Computed values

| Compound | Space group | System | observed | Method | Remark | Result |
|---|---|---|---|---|---|---|
| SnSiTe3 | P-31m | free-standing 2D crystal, 1-layer | - | r²SCAN+rVV10 | - | N(E) within ~0.2 eV of E_F 0.409 states/eV per atom |
| Zr2AuAl2(100) surface | P4/mbm | d_slab = 9.8 Å | - | DFT (PBEsol) | - | specific surface energy 1.98 J m⁻² |
| Pd2SeS3 | P21 | (100) surface, 17.3 Å film | - | DFT (PBEsol) | - | N(E) within ~0.2 eV of E_F 0.252 states/eV per atom |
| Ba2CaTaO6 | C2/m | - | - | OFR2 | doubtful: it includes the strain energy of another functional's geometry | ΔH_f -2.92 eV/atom |
| SnPtS2Se2 | - | neutral Se vacancy (next to 1 Pt and 2 Sn) in a sheet, 36-atom cell | - | hybrid DFT (HSE06) | doubtful | VBM depth below vacuum 6.05 eV |
| Ba3SrNb2O9 | P-3m1 | Sc substituting for Nb, 1 in 4 | - | PBE0 | doubtful | theoretical largest energy gap near the Fermi level 2.448 eV |
| GeAs5 | C2/m | - | - | PBEsol+D3(BJ) | - | N(E) within ~0.4 eV of E_F 0.417 states/eV per atom |
| tin monosulfide (SnS) | P21/m | - | SnS (orthorhombic, Pnma): band gap = 1.1 eV (approximate) | DD-RSH-CAM+SOC | - | theoretical largest energy gap near the Fermi level 0.480 eV; theoretical energy of the lowest unoccupied state relative to the highest occupied state 0.480 eV |
| TaW4Mo5(110) surface | P4/mmm | d_slab = 8.9 Å | - | DFT (r2SCAN) | - | specific surface energy 3.20 J m⁻² |
| ZnIn2SnAs4 | I-42m | substitutional Cd on the Zn site (Cd_{Zn}), substituted fraction x = 1/4 | - | hybrid DFT (HSE06) | - | theoretical largest energy gap near the Fermi level 0.457 eV; theoretical energy of the lowest unoccupied state relative to the highest occupied state 0.457 eV |
| monoclinic gadolinia | - | substitutional Eu on the Gd site (Eu_{Gd}) (site 2 of 3), substituted fraction x = 1/12 | - | DFT (PBEsol) | - | unit-cell edge length a 13.97 Å; b lattice parameter 3.547 Å; c 8.698 Å; mean dopant-site bond length (CN = 7) 2.396 Å; change in cell volume per atom 0.156 % |
| h-yttrium indium oxide | - | substitutional Tl on the In site (Tl_{In}), substituted fraction x = 1/6 | undoped YInO3 (P63cm): band gap = 3.8 eV (powder, diffuse reflectance edge) | DD-RSH-CAM | - | theoretical largest energy gap near the Fermi level 4.402 eV; theoretical energy of the lowest unoccupied state relative to the highest occupied state 4.402 eV |
| Pt2CuAl3 | P-4m2 | Ga substituting for Al (next to 4 Pt), 1 in 12 | - | DFT (PBEsol) | - | substitution energy 0.41 eV |
| NiCu5Al4 | Cm | neutral Al on the Cu site (Al_{Cu}) (next to 6 Al, 4 Cu and 2 Ni), periodic cell with 30 atoms | - | DFT (PBEsol) | - | N(E) within ~0.4 eV of E_F 0.287 states/eV per atom |
| CsLi3Ta3NbS12 | R-3 | - | - | MACE-MPA-0 (machine-learned potential) | - | incompressibility 61 GPa |
| CrMnAl2(110) surface | P4mm | d_slab = 10.2 Å | - | DFT (r2SCAN) | - | N(E) within ~0.2 eV of E_F 0.624 states/eV per atom |